Simulation summary

4H-SnS2 was studied in r2SCAN+D3(BJ) (remark: without LO-TO splitting), where its ω_max(Γ) equals 363 cm⁻¹. Experiment gives SnS2 (P-3m1) a highest zone-centre phonon of 339 cm⁻¹ (single crystal, room-temperature far-infrared reflectivity).
Within r2SCAN, Ti4Mo (R-3m, #166) is found to have a ρ_calc of 5.726 g/cc, an average nearest-neighbor distance ⟨dNN⟩ of 2.600 Å, a lattice parameter along the a axis of 4.577 Å, a cell parameter along the c axis of 13.78 Å and a mean first-shell distance at the Ti site of 2.907 Å.